First-principles data

[HSE06+D3(BJ)] InGa3Te2Se2 (P3m1, No. 156): calculated minimum vertical band gap = 0.599 eV
[GW (G0W0 from PBE)] GaAlO3 (R3c), +2.4% biaxial strain in the (0001) plane: calculated minimum vertical band gap = 5.569 eV [measured: GaAlO3 (alloy, R-3c): band gap = 6.45 eV (film, XPS energy-loss onset)]
[AM05] InScGaAlO6 (R3): calculated minimum vertical band gap = 3.079 eV
[GW (G0W0 from PBE)] rock-salt KBr (Fm-3m, No. 225): calculated minimum vertical band gap = 6.963 eV [measured: band gap = 7.6 eV]
[GW (G0W0 from PBE)] barium oxide BaO (P4/nmm, No. 129): calculated minimum vertical band gap = 4.627 eV [measured: BaO (NaCl type, Fm-3m): smallest direct gap = 3.98 eV (single crystal, 2 K, direct gap at X point)]
[PW91] zinc-blende ZnSe (F-43m), -1.5% biaxial strain in the (001) plane: calculated minimum vertical band gap = 1.337 eV [measured: unstrained ZnSe (sphalerite, F-43m): band gap = 2.58 eV (at Γ)]
[HSE06@PBE] I-AuBr, -1% biaxial strain in the (110) plane: calculated minimum vertical band gap = 2.313 eV
[HSEsol] Ga2AlN3 (P63mc): calculated minimum vertical band gap = 3.808 eV [measured: Ga2AlN3 (alloy, P63mc): band gap = 4.09 eV (film, photoluminescence peak)]